* Ba2 Cu1 F6 (I4/mmm): OFR2 cell volume per atom 14.5 Å3/atom [experimental value: Ba2 Cu1 F6 (Cmce): volume = 15.09 Å³/atom (diffraction)]
* Pt2Ni3TiAl6 (Amm2): r2SCAN length of lattice vector a 2.844 Å, cell length b 6.602 Å, c-axis length 17.16 Å, volumetric mass density 7.998 g/cm³, mean distance to the closest neighbouring atom 2.523 Å, minimum distance from Pt to its nearest neighbors 2.584 Å
* Cd3 S4 Se2 Zn3 (C2/m): r2SCAN electron band mass 0.71 mₑ
* B2 Ni5 (Cmmm), non-spin-polarized: r2SCAN cell volume per atom 9.0 Å3/atom